First-principles data

Compound, Symmetry, Case, experiment, Theory, Remark, Result
Os2Si3, Pbcn, -, "band gap 2.3 eV (direct, approximate)", "r2SCAN+rVV10, corrected for spin-orbit coupling", -, calculated band-gap energy 0.9 eV
cesium copper chloride (Cs2CuCl4), "Pnma, No. 62", -, -, r²SCAN, -, Cu spin magnetic moment ms 0.58 μB
Cr2SiO4, "Fddd, No. 70", -, -, revTPSS, -, calculated min. direct gap 1.93 eV
NiCO3, R-3c, -, -, HSE06, -, calculated band-gap energy 5.4 eV
α-MoO3, Pnma, -, volume 12.68 Å³/atom (diffraction), vdW-DF2, -, average volume per atom 14 Å³/atom
LiGaO2, Pna21, -, "a = 5.402, b = 6.372, c = 5.007 Å (orthorhombic wurtzite-like, 300 K, Pna21 setting, on the paper's own axes)", B3LYP, -, cell parameter a 5.439 Å; unit-cell edge length b 6.387 Å; length of lattice vector c 5.061 Å
K3Cr2P3S12, P21/c, -, volume 26.15 Å³/atom (diffraction), B3LYP, it relaxed far from the starting structure, average volume per atom 30 Å³/atom
alpha-Mn2O3, "Pbca, No. 61", -, "a = 9.412, b = 9.418, c = 9.423 Å (diffraction, on the paper's own axes)", r2SCAN+U, -, cell parameter a 9.476 Å; unit-cell edge length b 9.482 Å; length of lattice vector c 9.443 Å
α-CsCl, Pm-3m, on the r2SCAN+rVV10 structure, band gap 8.1 eV, "r2SCAN with spin-orbit coupling, by independent particles and with the shift to HSE06's gap, where absorption reaches 1 per μm", -, calculated optical bandgap 6.67 eV
bixbyite Lu2O3, -, -, "formation enthalpy -1878.2 kJ/mol, or -3.8932 eV/atom (cubic, 298 K)", r2SCAN+D4, -, E_form -3.9 eV per atom
chalcopyrite ZnSnAs2, I-42d, -, Young's modulus 98 GPa, AM05, -, effective isotropic shear modulus μ 33.0 GPa; polycrystalline Young's modulus E 83.4 GPa; ν (polycrystalline) 0.262; stiffness matrix element C11 87.2 GPa; stiffness matrix element C12 44.3 GPa; stiffness matrix element C13 43.6 GPa
monoclinic Ga2S3, "Cc, No. 9", -, "highest zone-centre phonon 407 cm⁻¹ (powder, Raman scattering)", "PET-OMAD, harmonic, on a structure that the potential relaxed and DFT didn't", without LO-TO splitting, highest optical phonon frequency at Γ 393 cm⁻¹
LiOH, P4/nmm, -, "a = 3.55, c = 4.35 Å (tetragonal)", AM05, -, cell parameter a 3.556 Å; length of lattice vector c 4.579 Å
sillenite-type Bi12SiO20, -, -, volume 15.63 Å³/atom (diffraction), r2SCANh, -, average volume per atom 16 Å³/atom
trigonal Se, P3221, -, static permittivity 8.5 (trigonal), HSE06, -, static dielectric constant ε0 5
chalcopyrite CdGeAs2, I-42d, -, band gap 0.53 eV, BLYP, -, calculated band-gap energy 0.0 eV
cubic BaF2, Fm-3m, -, a = 6.2 Å (298 K), PBE+D3, -, cell parameter a 6.207 Å
wolframite-type WMnO4, -, -, "a = 4.824, b = 5.75, c = 4.99 Å (on the paper's own axes)", RPBE, -, cell parameter a 4.869 Å; unit-cell edge length b 5.933 Å; length of lattice vector c 5.046 Å; lattice angle β 91.32 degrees
skutterudite Fe4CeP12, -, -, -, PBE0, -, E_form -0.5 eV per atom
molybdenum iodide (MoI2), "Cmce, No. 64", -, "a = 15.803, b = 12.562, c = 12.562 Å (diffraction, on the paper's own axes)", PBE0, it relaxed far from the starting structure, cell parameter a 17.415 Å; unit-cell edge length b 12.779 Å; length of lattice vector c 12.772 Å
schreibersite (Fe3P), -, -, "a = 9.09, c = 4.446 Å (Fe3P type)", vdW-DF2, -, cell parameter a 9.293 Å; length of lattice vector c 4.472 Å
YAB (YAl3B4O12), "R32, No. 155", -, "a = 9.286, c = 7.231 Å (huntite-type trigonal, single crystal, 296 K, hexagonal setting, single-crystal X-ray diffraction)", B3LYP, -, cell parameter a 9.313 Å; length of lattice vector c 7.309 Å
barium ruthenium oxide (Ba4Ru3O10), "Cmce, No. 64", -, -, RPBE, in its own antiferromagnetic order, magnetic moment per atom 0.0 μB per atom
antifluorite PbMg2, -, -, a = 6.836 Å (300 K), vdW-DF2, -, cell parameter a 7.085 Å